{"compound": "CdI2-type magnesium diiodide", "system": "+0.8% biaxial strain in the (0001) plane", "method": "r2SCAN+D3(BJ)", "strain energy Es [meV/atom]": 0.818, "average of the two in-plane principal stresses (tension taken as positive) [GPa]": 0.471}
{"compound": "HgMn2Pb", "space_group": "P4/mmm", "method": "PET-OMat-S (machine-learned potential)", "remark": "not the ground state; without LO-TO splitting", "ω_max(Γ) [cm-1]": 131}
{"compound": "N8SiTi5", "space_group": "F-43m", "system": "+2% biaxial strain in the (001) plane, other dimensions held", "method": "DFT-PBE", "direction-averaged hole mass mh (harmonic mean) [m0]": 0.617, "strain energy Es [meV/atom]": 13.25, "average of the two in-plane principal stresses (tension taken as positive) [GPa]": 9.898}
{"compound": "N3RuTiZr", "space_group": "P3m1", "method": "PET-OMat-S (machine-learned potential)", "incompressibility [GPa]": 251}
{"compound": "B2 CuPd", "space_group": "Pm-3m", "system": "-2% biaxial strain in the (001) plane", "method": "SevenNet-0 (machine-learned potential)", "strain energy Es [meV/atom]": -0.862, "average of the two in-plane principal stresses (tension taken as positive) [GPa]": 0.515}
{"compound": "cubic perovskite barium iridium trioxide", "method": "r2SCAN+SOC", "electronic density of states near the Fermi level (within about 0.2 eV) [states/eV per atom]": 0.586}
{"compound": "Cd2F6Sr", "space_group": "P-3m1", "method": "DFT-PBEsol", "average volume per atom [Å^3/atom]": 13.9}
{"compound": "SnSiC2", "space_group": "P63mc", "system": "-2.4% biaxial strain in the (0001) plane", "method": "DFT (r2SCAN)", "calculated Eg (direct) [eV]": 2.324}
{"compound": "PbSiCl6", "space_group": "P312", "method": "HSE06@PBE", "calculated energy band gap [eV]": 4.49}
{"compound": "O8Sc2TaV", "space_group": "I-4", "system": "+1.5% biaxial strain in the (001) plane", "method": "PBE0+D3(BJ)-ATM", "calculated energy band gap [eV]": 4.76}
{"compound": "ReO3-type tungstic oxide", "system": "+2.4% uniaxial strain along [111], other dimensions held", "method": "DFT-PBEsol", "softest optical mode frequency at q = 0 (negative if unstable) [cm-1]": -292.9}
{"compound": "L12 GaPt3", "space_group": "Pm-3m", "system": "+3% uniaxial strain along [001]", "method": "revTPSS", "calculated energy band gap [eV]": 0.00}
{"compound": "Bi2NiZn", "space_group": "P-3m1", "method": "vdW-DF-C09", "incompressibility [GPa]": 80}
{"compound": "Hf3N4Nb", "space_group": "Pm-3m", "method": "LAK", "electronic density of states near the Fermi level (within about 0.2 eV) [states/eV per atom]": 0.392}
{"compound": "KLuO6Zr2", "space_group": "Pmm2", "method": "MACE-MPA-0 (machine-learned potential)", "enthalpy of formation [eV/atom]": -3.26}
{"compound": "ordered Sn0.25Si0.75", "space_group": "P3m1", "method": "DFT (LDA)", "average volume per atom [Å^3/atom]": 22.6}
{"compound": "2H-molybdenum(IV) telluride", "space_group": "P6_3/mmc", "system": "at 1 GPa", "lab value": "MoTe2 (P63/mmc) at ambient pressure: band gap 1.0 eV (indirect, bulk)", "method": "HSEsol", "calculated energy band gap [eV]": 1.03}
{"compound": "chalcopyrite MgSiN2", "space_group": "I-42d", "lab value": "MgSiN2 (Pna21): static permittivity 9.5 (powder)", "method": "DFT-PBE", "low-frequency dielectric constant": 9.0}
{"compound": "In5N2P3", "space_group": "Cm", "system": "-3% biaxial strain in the (11-20) plane", "method": "DFT (r2SCAN)", "electronic density of states near the Fermi level (within about 0.2 eV) [states/eV per atom]": 0.053, "strain energy Es [meV/atom]": 18.99, "average of the two in-plane principal stresses (tension taken as positive) [GPa]": -4.868}
{"compound": "θ-Al2O3", "space_group": "C2/m", "lab value": "volume 9.37 Å³/atom (diffraction)", "method": "DFT-PBE", "average volume per atom [Å^3/atom]": 9.7}
{"compound": "fcc Ir", "space_group": "Fm-3m", "system": "+0.75% biaxial strain in the (111) plane", "lab value": "unstrained Ir (Fm-3m): volume 14.15 Å³/atom (diffraction)", "method": "DFT (LDA)", "average volume per atom [Å^3/atom]": 14.1}
{"compound": "BGaNP", "space_group": "P-6m2", "method": "DFT (LDA)", "remark": "doubtful: it includes the strain energy of another functional's geometry", "enthalpy of formation [eV/atom]": 1.50}
{"compound": "S2Se2VW", "space_group": "P-6m2", "method": "PBE+D3(BJ)", "enthalpy of formation [eV/atom]": -0.81}
{"compound": "Al3N2Sb", "space_group": "P3m1", "method": "DFT-PBE", "remark": "doubtful", "c-axis Drude plasma frequency [eV]": 0.912, "c-axis resistivity scaling figure of merit (ρ0λ) [10⁻¹⁶ Ω m²]": 150.1}
{"compound": "MoTaTe4", "space_group": "P-6m2", "system": "-1% biaxial strain in the (0001) plane", "method": "DFT-PBEsol", "electronic density of states near the Fermi level (within about 0.2 eV) [states/eV per atom]": 0.588}
{"compound": "F3N3Sc4", "space_group": "C2", "system": "-2% uniaxial strain along [100]", "method": "DFT-PBEsol", "lattice parameter along the a axis [angstrom]": 9.932, "b [angstrom]": 5.194, "cell parameter along the c axis [angstrom]": 5.674, "volumetric mass density [g/cm3]": 3.661, "mean distance to the closest neighbouring atom [angstrom]": 2.055, "min. N–1NN distance [angstrom]": 2.005}
{"compound": "lead metagermanate", "space_group": "Pm-3m", "system": "-2% uniaxial strain along [001]", "lab value": "unstrained PbGeO3 (phase not stated): density 6.54 g/cm³ (single crystal)", "method": "DFT-PBEsol", "volumetric mass density [g/cm3]": 9.675, "mean distance to the closest neighbouring atom [angstrom]": 2.066, "min. Ge–1NN distance [angstrom]": 1.882, "longest Ge–X distance (X = first-shell neighbor) [angstrom]": 1.933, "average lateral strain [%]": 0.661}
{"compound": "NaNiSe2", "space_group": "C2/c", "method": "PET-OMat-S (machine-learned potential)", "remark": "doubtful: it relaxed to a cell whose proportions differ from the given one's by over 8%", "average volume per atom [Å^3/atom]": 21.5}
{"compound": "Ag3In3Sn2", "space_group": "Pmm2", "system": "at 2 GPa", "method": "DFT-PBE", "average volume per atom [Å^3/atom]": 23.1}
{"compound": "STeW", "space_group": "R3m", "method": "PBE+D3(BJ)", "average volume per atom [Å^3/atom]": 20.3}
{"compound": "SnCdZnO3", "space_group": "P3m1", "method": "DFT-PBEsol", "enthalpy of formation [eV/atom]": -1.11}
{"compound": "sodium metathioborate", "space_group": "P2_1/c", "system": "+2.25% biaxial strain in the (001) plane, other dimensions held", "method": "DFT-PBEsol", "mean distance to the closest neighbouring atom [angstrom]": 2.048, "min. B–1NN distance [angstrom]": 1.787, "longest B–X distance (X = first-shell neighbor) [angstrom]": 1.867}